We ran SevenNet-0 (machine-learned potential) on Nb8Au in I4/mmm and found that its elastic constant C44 is 8.80 GPa, its Poisson's ratio (Hill average) is 0.474, its longitudinal speed of sound in a polycrystal is 4.438 km/s, its transverse speed of sound in a polycrystal is 0.985 km/s and its elastic Debye temperature is 127.2 K.
When NpAlGa in P6/mmm (+3.6% biaxial (0001) strain at constant perpendicular cell length) is calculated with TM (remark: doubtful), the net magnetic moment is 0.01 μB per atom.
We ran r2SCAN on Ga3BP2Sb2 in Cm and found that its density of states within about 0.2 eV of the Fermi level is 0.025 states/eV per atom.
We ran TPSS on FeCo2PtN in P4/mmm ((001) biaxial strain, ε = -2%) and found that its net magnetic moment is 0.52 μB per atom.
When chalcopyrite lithium gallium telluride is calculated with SevenNet-0 (machine-learned potential), the volume is 30.8 Å³ per atom.
When V5MnOs4 in P4/mmm is calculated with AM05 (remark: doubtful: it includes the strain energy of another functional's geometry), the formation energy is -0.25 eV per atom.
We ran rev-vdW-DF2 on GeSe3 in P21/m ((001) biaxial strain, ε = -1.6%) and found that its density of states within about 0.2 eV of the Fermi level is 0.130 states/eV per atom, its energy relative to the unstrained cell is 2.584 meV/atom and its mean in-plane stress, positive in tension is -1.024 GPa.
When Co2Pd3Fe4 in C2/m is calculated with PBEsol, the density is 9.813 g/cm³, the mean distance to the nearest neighbour is 2.505 Å, the lattice constant a is 11.01 Å, the lattice constant b is 3.617 Å, the lattice constant c is 5.898 Å and the β of the conventional cell is 107.9 °.
We ran r2SCAN on lanthanum zirconate in Fd-3m ((111) biaxial strain, ε = +2.4%) (remark: doubtful) and found that its hole mass (harmonic mean over directions) is 0.867 m_e.
When K2PdH3Cl in Amm2 is calculated with PET-MAD-S 1.6 (machine-learned potential) (remark: without LO-TO splitting), the highest zone-center phonon frequency is 1997 cm⁻¹.
We ran rev-vdW-DF2 on TaMo3Se8 in P-6m2 ((0001) biaxial strain, ε = +1.6%) and found that its volume is 21.4 Å³ per atom.
We ran GFN1-xTB (tight binding) on B6NP4As in P3m1 and found that its volume is 11.2 Å³ per atom.
We ran LDA on Ti4MnAu3 in P4/mmm and found that its net magnetic moment is 0.00 μB per atom.
We ran r2SCAN on InGa3PSb3 in Amm2 ((100) biaxial strain, ε = -1.5%) and found that its volume is 27.4 Å³ per atom.
We ran PBEsol on NpCo2 in Fd-3m and found that its net magnetic moment is 0.67 μB per atom.
We ran HSE06 on HfZrMoTiO8 in P222 and found that its net magnetic moment is 0.17 μB per atom.
We ran r2SCAN on ScRhPtSn in I-4m2 ((110) biaxial strain, ε = +1.5%) and found that its volume is 17.3 Å³ per atom.
We ran PET-OMAD-S (machine-learned potential) on PdInCl6 in P-1 and found that its lowest optical phonon at the zone centre (negative if imaginary) is 63.54 cm⁻¹.
When K2NaLaF6 in P4/mbm is calculated with r2SCAN, the volume is 18.0 Å³ per atom.
We ran r2SCAN on Ag2CuAu9 in C2/m ((100) biaxial strain, ε = +0.75%) and found that its longest distance from Ag to its first shell of neighbours is 2.937 Å and its strain normal to the (100) plane is -0.880 %.
When V7Ir in I4/mmm is calculated with r²SCAN+rVV10, the volume is 13.1 Å³ per atom.
We ran r2SCAN on wurtzite indium antimonide in P63mc (remark: doubtful: the gap is so narrow that the bands may be crossed or inverted) and found that its calculated smallest direct gap is 0.044 eV. In experiments on InSb (zinc blende, F-43m), the band gap is 0.24 eV.
When YPd5Al4 in P4/mmm (+1.5% uniaxial deformation along [100], cell otherwise fixed) is calculated with r2SCAN (remark: doubtful), the density of states within about 0.2 eV of the Fermi level is 0.373 states/eV per atom.
When SrAu2 in P6/mmm is calculated with PET-OMat-S (machine-learned potential), the shear modulus (Hill average) is 14.25 GPa, the Young's modulus (Hill average) is 38.72 GPa, the elastic constant C11 is 95.54 GPa, the elastic constant C12 is 72.53 GPa, the elastic constant C13 is 29.77 GPa and the elastic constant C33 is 37.50 GPa.